First-principles data

According to r²SCAN with independent particles and HSE06's gap, where absorption reaches 1 per μm, ordered Sc<sub>0.5</sub>Ga<sub>0.5</sub>N (#26) (gap: HSE06, wavelength: 589, thickness: 500) (remark: by direct transitions alone, 0.19 eV above the indirect gap) has a photon energy at which the absorption coefficient reaches 1 μm⁻¹ of 3.84 eV.
According to r²SCAN+U with independent particles and HSE06's gap, where absorption reaches 1 per μm, Fe<sub>2</sub>O(PO<sub>4</sub>) (#15) (gap: HSE06, wavelength: 589, thickness: 200) (remark: by direct transitions alone, 0.15 eV above the indirect gap) has a photon energy at which the absorption coefficient reaches 1 μm⁻¹ of 0.97 eV.
At the r²SCAN with independent particles and HSE06's gap, where absorption reaches 1 per μm level, CdBeSe<sub>2</sub> (#33) shows a photon energy at which the absorption coefficient reaches 1 μm⁻¹ of 2.89 eV.
At the r²SCAN with independent particles and HSE06's gap, where absorption reaches 1 per μm level, chalcopyrite In<sub>0.5</sub>Ga<sub>0.5</sub>P (gap: HSE06, wavelength: 775, thickness: 500) shows a photon energy at which the absorption coefficient reaches 1 μm⁻¹ of 2.01 eV.
According to r²SCAN+rVV10 with independent particles and HSE06's gap, where absorption reaches 1 per μm, Cu<sub>2</sub>HgSiTeS<sub>3</sub> (#8) (remark: by direct transitions alone, 0.09 eV above the indirect gap) has a photon energy at which the absorption coefficient reaches 1 μm⁻¹ of 1.33 eV.
According to an independent-particle absorption spectrum (r²SCAN+rVV10, shifted to HSE06's gap), Ca<sub>3</sub>ZnO<sub>4</sub> (#123) (remark: by direct transitions alone, 0.33 eV above the indirect gap) has a photon energy at which the absorption coefficient reaches 1 μm⁻¹ of 4.35 eV.
According to r²SCAN with independent particles and HSE06's gap, where absorption reaches 1 per μm, CdGaSbTe (Pmn21) (gap: HSE06, wavelength: 589, thickness: 500) has a photon energy at which the absorption coefficient reaches 1 μm⁻¹ of 1.08 eV.
At the r²SCAN+rVV10 with independent particles and HSE06's gap, where absorption reaches 1 per μm level, ordered In<sub>0.75</sub>Al<sub>0.25</sub>P (#215) shows a photon energy at which the absorption coefficient reaches 1 μm⁻¹ of 2.10 eV.
At the r²SCAN with independent particles and HSE06's gap, where absorption reaches 1 per μm level, RaZrO<sub>3</sub> (#221) (remark: by direct transitions alone, 0.18 eV above the indirect gap) shows a photon energy at which the absorption coefficient reaches 1 μm⁻¹ of 4.87 eV.
According to r²SCAN with independent particles and HSE06's gap, where absorption reaches 1 per μm, Zr3N4 (Pnma) has a photon energy at which the absorption coefficient reaches 1 μm⁻¹ of 2.18 eV.
According to r²SCAN with independent particles and HSE06's gap, where absorption reaches 1 per μm, cadmium orthogermanate (#148) has a photon energy at which the absorption coefficient reaches 1 μm⁻¹ of 3.22 eV.
According to r²SCAN with independent particles and HSE06's gap, where absorption reaches 1 per μm, ordered Al<sub>2</sub>CSe<sub>0.5</sub>S<sub>0.5</sub> (#82) (remark: 1.52 eV above the gap) has a photon energy at which the absorption coefficient reaches 1 μm⁻¹ of 3.81 eV.
At the r²SCAN with independent particles and HSE06's gap, where absorption reaches 1 per μm level, zircon-type ScPO4 (I41/amd) (remark: by direct transitions alone, 0.31 eV above the indirect gap) shows a photon energy at which the absorption coefficient reaches 1 μm⁻¹ of 7.01 eV.
At the r²SCAN with independent particles and HSE06's gap, where absorption reaches 1 per μm level, ZnGa<sub>2</sub>GeN<sub>4</sub> (#31) shows a photon energy at which the absorption coefficient reaches 1 μm⁻¹ of 3.44 eV.
At the an independent-particle absorption spectrum (r²SCAN, shifted to G0W0's gap) level, Ca<sub>3</sub>MoO<sub>6</sub> (#148) shows a photon energy at which the absorption coefficient reaches 1 μm⁻¹ of 4.67 eV, a calculated absorption onset relative to the band gap of 0.10 eV, a double refraction for 589 nm light of 0.028 and a refractive index at 589 nm of 2.05.
According to r²SCAN with independent particles and HSE06's gap, where absorption reaches 1 per μm, AcGaO3 (Pm-3m) (gap: HSE06, wavelength: 365, thickness: 500) (remark: by direct transitions alone, 0.12 eV above the indirect gap) has a photon energy at which the absorption coefficient reaches 1 μm⁻¹ of 5.06 eV.
At the r²SCAN with independent particles and HSE06's gap, where absorption reaches 1 per μm level, magnesium antimonate (#136) (gap: HSE06, wavelength: 589, thickness: 500) (remark: 0.77 eV above the gap) shows a photon energy at which the absorption coefficient reaches 1 μm⁻¹ of 3.97 eV.
In the lab, GaAl2N3 (alloy, P63mc) shows a refractive index of 2.176 (film, in the basal plane, prism coupling at 632.8 nm). At the an independent-particle absorption spectrum (r²SCAN, shifted to G0W0's gap) level, GaAl<sub>2</sub>N<sub>3</sub> (#8) shows a photon energy at which the absorption coefficient reaches 1 μm⁻¹ of 5.28 eV, a calculated absorption onset relative to the band gap of 0.02 eV, a double refraction for 589 nm light of 0.035 and a refractive index at 589 nm of 2.06.
At the r²SCAN with independent particles and r²SCANh's gap, where absorption reaches 1 per μm level, ZnMoN2 (P63mc) (gap: own, wavelength: 589, thickness: 500) (remark: by direct transitions alone, 1.49 eV above the indirect gap) shows a photon energy at which the absorption coefficient reaches 1 μm⁻¹ of 2.05 eV.
At the r²SCAN+rVV10 with independent particles and G0W0's gap, where absorption reaches 1 per μm level, CoSeCl (C2/m) (gap: G0W0, wavelength: 193, thickness: 500) shows a photon energy at which the absorption coefficient reaches 1 μm⁻¹ of 1.52 eV.
At the r²SCAN with independent particles and HSE06's gap, where absorption reaches 1 per μm level, Bi<sub>2</sub>Ge<sub>3</sub>O<sub>9</sub> (#176) (remark: 0.68 eV above the gap) shows a photon energy at which the absorption coefficient reaches 1 μm⁻¹ of 5.36 eV.
At the r²SCAN with independent particles and HSE06's gap, where absorption reaches 1 per μm level, 3R-MoS2 (R3m) (remark: by direct transitions alone, 0.73 eV above the indirect gap) shows a photon energy at which the absorption coefficient reaches 1 μm⁻¹ of 2.13 eV.
At the r²SCAN with independent particles and HSE06's gap, where absorption reaches 1 per μm level, strontium gallium tantalate (#87) (gap: HSE06, wavelength: 589, thickness: 500) shows a photon energy at which the absorption coefficient reaches 1 μm⁻¹ of 5.92 eV.
According to r²SCAN with independent particles and HSEsol's gap, where absorption reaches 1 per μm, CuCd2GaTe4 (I-42m) (gap: own, wavelength: 589, thickness: 500) has a photon energy at which the absorption coefficient reaches 1 μm⁻¹ of 1.37 eV.